Calculated properties

Within PBEsol, tetragonal CsKRb2Mg4Bi4 (space group I4mm) is found to have an average volume per atom of 35 A^3/atom.

Within LDA, rhombohedral Pb3ZnSe3Te (space group R3m) (at the lattice parameters of Pb3CdSe3Te) is found to have a computed E_gap of 0.5 eV.

Within r2SCAN+D3(BJ)-ATM, tetragonal barium lutetium oxide Ba3Lu2O7 (space group I4/mmm) is found to have a N(E) within ~0.4 eV of EF of 0.849 states/eV per atom.

Within WC, orthorhombic La-Pt-Mg compound La2Pt2Mg (space group Immm) is found to have a N(E) within ~0.2 eV of EF of 0.676 states/eV per atom.

MgAgAs-type TiPtGe (+1.5% axial strain along [110] at fixed cross-section) was studied in r2SCAN, where its εs equals 23.

Within SOGGA, rhombohedral Cd3HgSb4As4 (space group R3m) is found to have a N(E) within ~0.4 eV of EF of 0.381 states/eV per atom.

tetragonal scandium rhodium silicide ScRh2Si2 (space group I4/mmm) was studied in vdW-DF2, where its N(E) within ~0.2 eV of EF equals 0.530 states/eV per atom, its modulus of rigidity (Hill average) equals 61.69 GPa, its Hill Young's modulus EH equals 160.7 GPa, its stiffness matrix element C11 equals 208.6 GPa, its stiffness matrix element C12 equals 105.6 GPa and its stiffness matrix element C13 equals 88.45 GPa.

VCu3 (space group Fm-3m) was studied in rSCAN, where its N(E) within ~0.2 eV of EF equals 0.529 states/eV per atom and its ⟨vF⟩ equals 2.937 10⁵ m/s.

Within PBEsol, Cd3In2GaP3Se3 (space group Cm) (+0.8% biaxial strain in the (010) plane) is found to have a lowest zone-centre optic mode frequency (negative when imaginary) of 44.47 cm-1.

LuTaO4 (space group P2/c) was studied in PET-MAD-S 1.6 (machine-learned potential), where its lowest zone-centre optic mode frequency (negative when imaginary) equals 99.55 cm-1.

Within r2SCAN, trigonal zirconium titanium platinum silicide ZrTi2Pt3Si3 (space group P3m1) (+2% (0001) biaxial strain, out-of-plane dimension fixed) (remark: without LO-TO splitting) is found to have a maximum zone-center phonon frequency (no LO-TO splitting) of 323 cm-1.

MnCo2Ge (space group Fm-3m) (+1.6% uniaxial strain along [111]) was studied in WC, where its N(E) within ~0.2 eV of EF equals 0.329 states/eV per atom, its ⟨vF⟩ equals 4.941 10⁵ m/s, its spin polarization near the Fermi level equals 97.68 % and its highest spin moment of any atom equals 2.930 μB. When unstrained MnCo2Ge (Fm-3m) is measured, the ordered moment is 3.25 μB (for Mn, XMCD).

LiYSSe (space group R3m) was studied in r2SCAN+D3(BJ), where its εs equals 17.

triclinic manganese mercury telluride Mn3HgTe4 (space group P1) (under uniaxial strain of -3% in the [010] direction) was studied in r2SCAN+rVV10, where its highest spin moment of any atom equals 4.486 μB.

Within r2SCAN, C15 NbCr2 (space group Fd-3m) (-2.4% uniaxial strain along [110]) is found to have a N(E) within ~0.2 eV of EF of 0.978 states/eV per atom, an energy relative to the unstrained structure of 4.638 meV per atom and a uniaxial stress σ (positive in tension) of -4.612 GPa.

Within AM05, BiSbO4 (space group I41/a) is found to have a directionally averaged hole effective mass (harmonic mean) of 1.381 mₑ.

Within r2SCAN+D3(BJ)-ATM, tetragonal tin carbide (space group P4_2/mnm) (under uniaxial strain of +1% in the [001] direction) is found to have a computed E_gap of 1.2 eV.

Within r2SCAN, orthorhombic strontium aluminate (space group Pnma) is found to have a computed Eg (direct) of 5.178 eV. As measured, SrAl2O4 (P21) has an optical gap of 6.5 eV (onset of fundamental absorption in VUV spectra).

Within PBEsol, rhombohedral Cd5SSe2Te2 (space group R3m) is found to have a crystallographic density Dx of 5.628 g/cm3, a ⟨dNN⟩ of 2.637 Å, an a-axis length of 4.379 Å, a c of 53.70 Å and an average nearest-neighbor distance at the 4-coordinate Cd site of 2.686 Å.

Within LDA, BaCa2I4Br2 (space group C2) (remark: doubtful: it includes the strain energy of another functional's geometry) is found to have a heat of formation of -2.1 eV per atom.

Within SG4, orthorhombic ordered MoSb0.5P0.5 (space group Pmn2_1) is found to have a N(E) within ~0.2 eV of EF of 0.564 states/eV per atom.

tetragonal rubidium aluminate (space group I-42d) was studied in PBEsol, where its lowest zone-centre optic mode frequency (negative when imaginary) equals 69.34 cm-1, its relative permittivity εr (electronic contribution, averaged over directions) equals 2.904, its long-wavelength refractive index n∞ averaged over polarisation directions equals 1.704 and its birefringence n∥ − n⊥ relative to the optic axis equals -0.010.

monoclinic rubidium sodium magnesium oxide RbNaMgO2 (space group C2/c) (under an applied pressure of 10 GPa) was studied in LDA, where its average volume per atom equals 13 A^3/atom.

tetragonal Nb-Rh-In compound NbRh3In2 (space group P4/mmm) was studied in SevenNet-0 (machine-learned potential) (remark: doubtful: it relaxed to a cell whose proportions differ from the given one's by over 8%), where its heat of formation equals -0.4 eV per atom.